At the SevenNet-l3i5 (machine-learned potential) level, In₃GaAlAs₅ (space group Cm, no. 8) shows a polycrystalline shear modulus in the Voigt-Reuss-Hill approximation of 25.24 GPa and a VRH Young's modulus of 65.58 GPa. According to MACE-MPA-0 (machine-learned potential), Ta₂NbN₃ (space group P6̄, no. 174) has a polycrystalline shear modulus in the Voigt-Reuss-Hill approximation of 99.38 GPa, a VRH Young's modulus of 273.1 GPa, an elastic tensor component C11 of 485.7 GPa, an elastic tensor component C12 of 319.4 GPa, an elastic tensor component C13 of 266.4 GPa and an elastic tensor component C33 of 581.6 GPa. According to rev-vdW-DF2, wurtzite BP has a polycrystalline shear modulus in the Voigt-Reuss-Hill approximation of 162.8 GPa, a VRH Young's modulus of 367.4 GPa, a relative energy vs. the P63/mmc polymorph of -414.7 meV per atom, a ν (Hill average) of 0.128 and an empirically estimated Vickers hardness of 24.59 GPa. When BP (F-43m) is measured, the shear modulus is 136 GPa, the Young's modulus is 362 GPa (polycrystal, nanoindentation), the Poisson's ratio is 0.19 and the Vickers hardness is 33 GPa (indentation). At the MACE-MPA-0 (machine-learned potential) level, YSc₂Al₂N₅ (space group R3̄m, no. 166) shows a polycrystalline shear modulus in the Voigt-Reuss-Hill approximation of 123.1 GPa, a VRH Young's modulus of 307.3 GPa, an elastic tensor component C11 of 380.7 GPa, an elastic tensor component C12 of 133.6 GPa, an elastic tensor component C13 of 88.95 GPa and an elastic tensor component C33 of 446.3 GPa. At the MACE-MPA-0 (machine-learned potential) level, YSc2GaN4 (space group R-3m) (on the lattice of YSc2InN4) shows a polycrystalline shear modulus in the Voigt-Reuss-Hill approximation of 56.42 GPa, a VRH Young's modulus of 148.2 GPa, an elastic tensor component C11 of 271.6 GPa, an elastic tensor component C12 of 90.27 GPa, an elastic tensor component C13 of 46.69 GPa and an elastic tensor component C33 of 283.1 GPa. At the DFT-PBEsol level, Ba₂SrSO₆ (space group Fm3̄m, no. 225) shows a polycrystalline shear modulus in the Voigt-Reuss-Hill approximation of 64.36 GPa, a VRH Young's modulus of 165.1 GPa, a ν (Hill average) of 0.282, an isotropic aggregate VP of 5.921 km/s and a polycrystalline shear wave velocity of 3.262 km/s. According to SevenNet-0 (machine-learned potential), ZnBi₂SnO₆ (space group R3, no. 146) has a polycrystalline shear modulus in the Voigt-Reuss-Hill approximation of 27.01 GPa, a VRH Young's modulus of 73.17 GPa, an elastic tensor component C11 of 165.2 GPa, an elastic tensor component C12 of 103.2 GPa, an elastic tensor component C13 of 40.39 GPa and an elastic tensor component C33 of 104.5 GPa. At the SevenNet-l3i5+D3(BJ) (machine-learned potential) level, In2CS (space group R3m) shows a polycrystalline shear modulus in the Voigt-Reuss-Hill approximation of 31.16 GPa, a VRH Young's modulus of 82.28 GPa, an elastic tensor component C11 of 142.3 GPa, an elastic tensor component C12 of 59.47 GPa, an elastic tensor component C13 of 36.07 GPa and an elastic tensor component C33 of 140.7 GPa.